Calculations on double perovskite La2CoFeO6 (P21/c) with r2SCAN meta-GGA yield a formation energy of -2.64 eV atom⁻¹.
Calculations on Ba2ZrSnO6 (Fm-3m) with r2SCAN meta-GGA yield a calculated density of 6.67 g cm⁻³, a signed distance to the hull of all other phases (positive above) of -11 meV per atom and an atomization energy per atom of 6.06 eV atom⁻¹.
With r2SCAN+rVV10, we obtain for FeI2 (P42/nmc) a theoretical bandgap of 0.72 eV.
With DFT (PBE), we obtain for CuBe (Pm-3m) a shear modulus μ of 72 GPa and a Young's modulus of elasticity of 186 GPa.
Calculations on CuNi3O4 (Pm-3m) with r2SCAN+U yield a maximum local magnetic moment of 1.66 μB, a spontaneous magnetization of 0.00 T and a magnitude of the spin polarization at the Fermi level of 0.0 %.
Calculations on FeTa4S8 (P63/mmc) with DFT (PBEsol) yield a net magnetic moment μ of 0.00 μB per atom.
Calculations on CaNpF5 (Cc) with r2SCAN meta-GGA yield a maximum local magnetic moment of 3.54 μB, a spontaneous magnetization of 0.00 T and a lowest energy among non-FM spin configurations, referenced to FM of -1 meV per magnetic atom.
With r2SCAN+U, we obtain for manganese ferrite (I212121) a theoretical direct band gap of 1.14 eV.
With r2SCAN meta-GGA, we obtain for FeNi3H (Pm-3m) a net magnetic moment μ of 0.98 μB per atom.
With r2SCAN meta-GGA, we obtain for Lu2Fe3Si (R-3m) an atomic volume of 15.5 Å³ per atom.
Calculations on Nowotny–Juza lithium zinc phosphide with evGW0 from PBE yield a smallest direct gap from eigenvalue self-consistent GW0 of 2.61 eV.
Calculations on Fe4RuRh3 (P4/mmm) with r2SCAN meta-GGA yield a formation energy of -0.18 eV atom⁻¹.
Calculations on Cs2KCeI6 (Fm-3m) with r2SCAN+U yield a calculated density of 3.73 g cm⁻³ and a signed distance to the hull of all other phases (positive above) of 39 meV per atom.
With r2SCAN+rVV10, we obtain for CaRu2As2 (I4/mmm) a bulk modulus B of 111 GPa.
Calculations on α-molybdenum diboride with DFT (PBE) yield a bulk modulus B of 304 GPa. In experiments on it, the bulk modulus is 317 GPa (powder, synchrotron XRD in a diamond anvil cell to 32.1 GPa).
With r2SCANh, we obtain for SrGaSiH (P3m1) a formation energy of -0.52 eV atom⁻¹.